Calculated properties

Calculations on columbite TiO2 (-1.2% equibiaxial strain in (010)) with RPBE yield a calculated smallest direct gap of 2.726 eV. Experiment gives unstrained TiO2 (anatase, I41/amd) a smallest direct gap of 3.5 eV.
With MACE-MPA-0 (machine-learned potential), we obtain for Na2ZnSe2 (Ibam, No. 72) a volume of 24.5 Å³ per atom.
With DFT (PBE), we obtain for PbSnBi2 (P-6m2) a mean Fermi velocity of 7.130 10⁵ m/s.
With DFT (PBEsol), we obtain for NiAs-type NiBi (P6_3/mmc, No. 194) (ε_[0001] = +1%, uniaxial) a density of states within about 0.2 eV of the Fermi level of 0.637 states/eV per atom, a mean Fermi velocity of 6.285 10⁵ m/s, an energy relative to the unstrained cell of 0.547 meV/atom and a uniaxial stress, positive in tension of 0.878 GPa.
With r2SCAN meta-GGA, we obtain for InGa6Sb7 (R3m, No. 160) (ε_[11-20] = -2%, uniaxial) an energy relative to the unstrained cell of 3.231 meV/atom and a uniaxial stress, positive in tension of -1.729 GPa.
With RPBE+D3, we obtain for a two-dimensional (2D) nanosheet of CuF2 (biaxial strain ε_∥ = -1.2%) a net moment of 0.33 μB per atom.
With DFT (PBEsol), we obtain for ordered Ge0.8Sn0.2 (I-4m2, No. 119) a density of states within about 0.2 eV of the Fermi level of 0.059 states/eV per atom.
With DFT (PBEsol), we obtain for V6GaSi (Pm-3, No. 200) (-1.5% equibiaxial strain in (001)) a calculated band gap of 0.00 eV.
Calculations on Y2GeSiO7 (Cm, No. 8) with HSE06@PBE yield a calculated band gap of 6.34 eV.
With RPBE, we obtain for vacancy-ordered double perovskite Cs2PtI6 (remark: doubtful) a hole mass (harmonic mean over directions) of 0.956 m_e.
With DFT (PBE), we obtain for TiAu (Pmma, No. 51) (P = 9 GPa) a density of states within about 0.4 eV of the Fermi level of 0.988 states/eV per atom, a spin polarisation near the Fermi level of 5.83 % and a largest spin moment on one atom of 0.409 μB. When TiAu (Pmma) is measured, the ordered moment is 0.15 μB (for Ti, at 2 K, by neutron diffraction, on a polycrystal).
With DFT (PBE), we obtain for MnFeNi2 (I-4m2, No. 119) (+1.2% equibiaxial strain in (001)) (remark: not the ground state) a density of states within about 0.2 eV of the Fermi level of 0.934 states/eV per atom, a mean Fermi velocity of 2.341 10⁵ m/s, a spin polarisation near the Fermi level of -14.17 % and a largest spin moment on one atom of 2.979 μB.
Calculations on BaSrZr2O6 (Amm2, No. 38) (+4.5% equibiaxial strain in (001)) with DFT (PBE) (remark: doubtful) yield a hole mass (harmonic mean over directions) of 1.276 m_e.
Calculations on W2AlNi (Pmm2) (at 8 GPa) with DFT (PBEsol) yield a lattice constant a of 2.695 Å, a lattice constant b of 4.335 Å, a lattice constant c of 4.679 Å, a density of 13.77 g/cm³, a mean distance to the nearest neighbour of 2.585 Å and a mean distance from the W site to its 12 nearest neighbours of 2.690 Å.
Calculations on SnS2 (Fd-3m, No. 227) (ε_[111] = +0.8%, uniaxial) with DFT (PBEsol) yield a mean electron mass of 0.41 electron masses.
Calculations on MgHf (R-3m, No. 166) with r2SCAN meta-GGA (remark: without LO-TO splitting) yield a top optical phonon of 237 cm⁻¹.